Simulation summary

r2SCAN run on L-Mg2NF finished: volume = 10.9 Å³/atom; vs experiment: volume = 11.00 Å³/atom (diffraction)
r2SCAN run on MnSnN2 (#122) (remark: not the ground state; doubtful: two programs disagree under PBEsol) finished: formation energy = -0.13 eV/atom
PBEsol run on MnNi3Ga2 (#164), +1.5% equibiaxial strain in (0001), other strain components zero finished: theoretical band gap = 0.00 eV
MACE-MPA-0 (machine-learned potential) run on YTi2TaO8 (#119) finished: lowest optical phonon at the zone centre (negative if imaginary) = 108.8 cm⁻¹
SevenNet-0 (machine-learned potential) run on Ba2Mg3In (#166), with the lattice vectors of Ba2Mg3Al (remark: without LO-TO splitting) finished: highest zone-center phonon frequency = 159 cm-1
HSE06 run on Ni2SnIn (#123) finished: elastic constant C13 = 108.2 GPa, elastic constant C33 = 180.9 GPa, elastic constant C44 = 45.75 GPa, Poisson's ratio (Hill average) = 0.359, longitudinal speed of sound in a polycrystal = 4.396 km/s, transverse speed of sound in a polycrystal = 2.063 km/s
r2SCAN run on Li2HfBr6 (#148) (remark: doubtful) finished: mean electron effective mass = 2.27 m_e
HSE06 run on MnP-type nickel monosilicide, uniaxial [001] strain of -3% finished: volume = 11.7 Å³/atom; vs experiment: unstrained NiSi (Pnma): volume = 12.09 Å³/atom (diffraction)